{"compound": "tetragonal triuranium silicide", "method": "OFR2", "total magnetic moment per atom [Bohr magnetons per atom]": 0.0}
{"compound": "full-Heusler Pd2MnSn", "method": "DFT-PBE", "total magnetic moment per atom [Bohr magnetons per atom]": 1.0, "measured": "saturation moment per atom = 1.058 μB (saturation magnetisation)"}
{"compound": "Cr23C6", "space_group": "Fm-3m, #225", "method": "r2SCANh", "total magnetic moment per atom [Bohr magnetons per atom]": 0.1}
{"compound": "cubic niobium(IV) carbide", "method": "DFT-r2SCAN", "total magnetic moment per atom [Bohr magnetons per atom]": 0.0}